MoZrBa2O6 [Cm] | r²SCAN+U | formation energy: -3.16 eV/atom
Al4LaSi3 [R-3m] | r2SCAN | volume: 20.4 Å³/atom
Os2SrAs2 [I4/mmm] | r2SCAN | shear modulus: 34 GPa | Young's modulus: 91 GPa
V5Fe10Ga4Si [I4/m], (310) surface | r2SCAN | surface energy: 2.40 J/m2
HfInYTe5 [P3m1] | r²SCAN+rVV10 | calculated least direct gap: 0.73 eV
PbFe2TeO6 [Cmc21] | r²SCAN+U | formation energy: -1.45 eV/atom
VPdCuP2 [C2/m] | r²SCAN+rVV10 | largest atomic moment: 1.33 μB | magnetisation: 0.00 T | size of the spin polarisation at Fermi level: 0.00 % | lead of parallel spins over the best other order: -13 meV per magnetic atom
InZn2LiTe4(101) [I-42m] | r2SCAN | surface energy: 0.37 J/m2
LaBaSbO5 [P21/c], without spin polarization | r2SCAN | formation energy: -2.65 eV/atom
Ca2Cu5CoO8 [P-4m2] | r²SCAN+U | gain of the lowest order found, collinear or not, over the try's own: 0.0 meV per magnetic atom | gain of a non-collinear order with the crystal held: 0.0 meV per magnetic atom | gain of a non-collinear order over the lowest collinear one: 0.0 meV per magnetic atom | gain of a non-coplanar order over the lowest flat or collinear one: 0.0 meV per magnetic atom | lead of the lowest order, collinear or not, over parallel spins: 76 meV per magnetic atom | magnetisation with spins free to turn: 0.00 T
B5O3N3 [Cc] | HSE06 | calculated band gap: 5.77 eV
NbCoSr3N4 [P21/c] | r2SCAN | formation energy: -1.03 eV/atom
Ga2Ge3Bi5 [I4/mmm] | r²SCAN+rVV10 | density: 9.00 g/cm³ | energy above competing phases: 210 meV/atom | cohesive energy: 2.89 eV/atom | states at Fermi level: 0.53 per eV per atom
In2Te3 [P61] | G0W0 with spin-orbit coupling | calculated band gap: 1.61 eV [measured: In2Te3 (F-43m): band gap = 1.04 eV (298 K, indirect)]
CoCuSe2 [P63mc] | r²SCAN+rVV10 | volume: 17.0 Å³/atom
PdAgRbSe2 [P21/m] | HSE06 | calculated band gap: 0.84 eV
Fe5Sc4Gd [P4/m], double counting: fixed, bands: r2scan, kelvin: 600 | r²SCAN+DMFT at 600 K with a fixed double counting, paramagnetic | paramagnet's gap by DMFT: 0.0 eV | paramagnet's largest lasting local moment along one axis by DMFT: 1.00 μB | largest instantaneous local moment along one axis by DMFT: 1.96 μB
TaAgO3 [R-3c] | r2SCAN | bulk modulus: 183 GPa
Mg3CuSbF5 [Pmn21] | r²SCAN+rVV10 | density: 4.51 g/cm³ | energy above competing phases: 76 meV/atom | cohesive energy: 4.56 eV/atom | states at Fermi level: 0.04 per eV per atom
InMnPd2 [Fm-3m] | r2SCAN | volume: 16.2 Å³/atom
NbVS4 [Pbcm] | r²SCAN+rVV10 | formation energy: -1.13 eV/atom
W4HfO12 [P-1] | HSE06 | formation energy: -2.18 eV/atom
post-perovskite NiNaF3 | r2SCAN | volume: 11.0 Å³/atom [measured: volume = 11.26 Å³/atom (293 K, diffraction)]
V2MgSe3 [P63/mcm] | r²SCAN+rVV10 | shear modulus: 49 GPa | Young's modulus: 122 GPa
NiTa2O4Se2 [C2/m] | r²SCAN+rVV10 | density: 7.17 g/cm³ | energy above competing phases: 77 meV/atom | cohesive energy: 6.37 eV/atom | states at Fermi level: 0.15 per eV per atom
Co2ClF3 [P2/m] | r²SCAN+U+rVV10 | density: 4.23 g/cm³ | energy above competing phases: 38 meV/atom
Zr2WO7 [C2/c] | the learned potential PET-MAD, at its own relaxed structure and not DFT's | volume in a learned potential, at its own relaxed structure: 14.94 Å³ per atom | formation energy in a learned potential, at its own relaxed structures: -3.070 eV per atom | energy above rivals in a learned potential, at its own relaxed structures: 108 meV per atom
TaTi2C3(010) [Pnma] | r2SCAN | work function: 3.86 eV
LaGaWO6 [P21/c] | r2SCAN | calculated band gap: 3.51 eV
InTiF4 [C2/c] | r²SCAN+U | density: 4.33 g/cm³ | energy above competing phases: -2 meV/atom
NiFeB [Fmmm] | r2SCAN | largest atomic moment: 2.47 μB | magnetisation: 1.07 T | size of the spin polarisation at Fermi level: 19 % | lead of parallel spins over the best other order: 5 meV per magnetic atom
Pd3CoMoP5 [P2] | r²SCAN+rVV10 | calculated band gap: 0.00 eV